With r2SCAN+rVV10, we obtain for B$_{2}$NP (P$\bar{6}$m2) (remark: without LO-TO splitting) a highest zone-center phonon frequency of 1369 cm⁻¹.

Calculations on a sheet of ZrSnS2Se2 (-3% biaxial strain in its plane) with revPBE yield a calculated band gap of 0.00 eV.

Calculations on Sb$_{8}$Te$_{9}$ (R$\bar{3}$m) (uniaxial strain ε = -1% along [11$\bar{2}$0]) with revPBE+D3(BJ) yield a volume of 30.7 Å³ per atom. As measured, unstrained Sb8Te9 (R-3m) has a volume of 31.85 Å³/atom (293 K, diffraction).

Calculations on Mg$_{2}$SnSiN$_{4}$ (Ama2) with PET-OMat-S+D3(BJ) (machine-learned potential) yield a volume of 12.2 Å³ per atom.

Calculations on a 2D sheet of NbReS$_{3}$Se with PBE (remark: doubtful) yield an electron affinity of 4.63 eV.

With MACE-MPA-0 (machine-learned potential), we obtain for TiNb$_{3}$Co$_{8}$ (P$\bar{4}$m2) (-1.5% (001) biaxial strain, out-of-plane dimension fixed) an energy relative to the unstrained cell of 8.841 meV/atom and a mean in-plane stress, positive in tension of -7.763 GPa.

With PBEsol, we obtain for MgCuH$_{3}$F (Amm2) a formation energy of -0.63 eV per atom.

With PET-OMat-S (machine-learned potential), we obtain for ordered PbS$_{0.5}$Se$_{0.5}$ (R$\bar{3}$m) (P = 3 GPa) a lowest optical phonon at the zone centre (negative if imaginary) of 55.36 cm⁻¹.